rhombohedral ordered Mg0.5Zn0.5Te0.5S0.5 (R3m); an optimally tuned hybrid (PBE-based); tuned short-range Hartree–Fock exchange fraction: 35.7 %; spread of the WF selected for tuning: 3.25 Å²
CuMnGaSe3 (Cc), temperature: 300; r2SCAN meta-GGA (remark: without scattering by spins); lattice thermal conductivity along the most conductive direction at room temperature (BTE, r2SCAN): 4.97 W m⁻¹ K⁻¹; direction-averaged phonon thermal conductivity of the isotopically pure crystal at room temperature from the Boltzmann transport equation with r2SCAN: 4.63 W m⁻¹ K⁻¹; lattice thermal conductivity along the a axis at room temperature from the Boltzmann transport equation with r2SCAN: 4.78 W m⁻¹ K⁻¹; κ_lat,b (300 K, BTE, r2SCAN): 4.32 W m⁻¹ K⁻¹; c-axis κ_lat at room temperature from first-principles Boltzmann transport (r²SCAN): 4.85 W m⁻¹ K⁻¹
As4Te3Se3 (R3m); r2SCAN+D4; formation energy from the elements: -0.05 eV per atom
PrNi2Sn2 (I4/mmm), (105) surface, no spin; r2SCAN+rVV10; electron work function: 3.77 eV
trigonal O6 Sb1 Ti1 Y1 (P312); r2SCANh; formation energy from the elements: -2.86 eV per atom
tetragonal Co2 Fe1 O4 (P4122), temperature: 300, grain: 50; Boltzmann equation in PET-OMat, on a structure that the potential relaxed and DFT didn't; orientationally averaged κ_ph at room temperature from the BTE with MLIP force constants: 25.69 W m⁻¹ K⁻¹; largest principal value of the lattice thermal conductivity tensor at room temperature (machine learning interatomic potential, phonon BTE): 28.12 W m⁻¹ K⁻¹; smallest eigenvalue of κ_lat (ML potential, phonon BTE, T = 300 K): 24.48 W m⁻¹ K⁻¹; κ_L anisotropy (max/min) at room temperature from the phonon BTE with an ML potential: 1.15; isotropic average of κ_l at room temperature in the absence of isotopic disorder (MLFF-based Boltzmann transport calculation): 25.74 W m⁻¹ K⁻¹; mean frequency-normalised phonon linewidth at room temperature from MLIP-based Boltzmann transport: 0.80 %
orthorhombic B1 Ta1(111) slab (Cmcm); r2SCAN meta-GGA; surface formation energy: 3.31 J/m2
cubic Cd1 Te1 (F-43m), temperature: 300; Boltzmann equation in PET-MAD, on a structure that the potential relaxed and DFT didn't; relative weight of the Wigner coherence term in κ_lat at room temperature (BTE with an ML interatomic potential): 2.10 %; 4ph share of the total scattering rate of heat-carrying phonons at room temperature (phonon BTE with an ML potential): 37.2 %; Λ at κ_cum/κ_L = 0.5 (MLP-based phonon BTE, 300 K): 176.1 nm; phonon thermal conductivity along a at room temperature from the BTE with MLIP force constants: 5.59 W m⁻¹ K⁻¹; lattice thermal conductivity along the b axis at room temperature from the Boltzmann transport equation with a machine-learning potential: 5.59 W m⁻¹ K⁻¹; κ_ph ∥ c (300 K, BTE, ML potential): 5.59 W m⁻¹ K⁻¹; vs lab value: thermal conductivity = 6.28 W/(m K) (lattice part), thermal conductivity = 5.28 W/(m K) (295 K, photopyroelectric diffusivity and effusivity)
tetragonal Be1 Te2 Zn1 (I-42d); MPB, on r2SCAN with the gap of HSE06; shortest anomalous-dispersion wavelength λ_min of a waveguide: 673 nm
tetragonal Mn1 Sb2 Sr1 (P4/nmm); r2SCAN meta-GGA; cell volume per atom: 28.5 Å3/atom
tetragonal Cd1 I6 In4 (P4/mnc); HSE06 hybrid DFT; n-type Fermi surface complexity factor N_v*K* from HSE06: 0.9; effective mass m* of electrons along the axis of smallest mass from the HSE06 hybrid functional: 0.28 mₑ; HSE06 electron effective mass along the heaviest direction: 0.35 mₑ; smallest HSE06-calculated vertical energy difference between the electron band and the next band near the CB edge: 0.38 eV; assured electron complexity factor (HSE06): 0.9; assured electron density-of-states effective mass (HSE06): 0.31 mₑ
tetragonal ordered AgIn0.5Al0.5Se2 (I-4), temperature: 600, bands: hse06, carriers: holes, doping: 19; AMSET without the carriers' screening of phonons (r2SCAN's bands fitted to HSE06's, with spin-orbit coupling); Seebeck coefficient calculated with AMSET at 600 K and a hole concentration of 10¹⁹ cm⁻³: 454 μV K⁻¹; maximum p-type power factor at 600 K from AMSET: 8.7 μW/(cm K²); doping-optimised p-type AMSET power factor along the most favourable axis at 600 K: 9.0 μW/(cm K²); ratio of the maximum p-type power factor along the best axis to the worst-axis power factor at the same carrier concentration (AMSET, 600 K): 1.1; p-type zT_max at 600 K for an assumed κ_lat: 0.39